First-principles data

crystal  experiment  functional  remark  formation energy [eV per atom]
L12 Pd3Ti  Pd3Ti (P63/mmc): formation enthalpy = -260 kJ/mol (powder, direct synthesis calorimetry)  HSE06  doubtful: it includes the strain energy of another functional's geometry  -0.8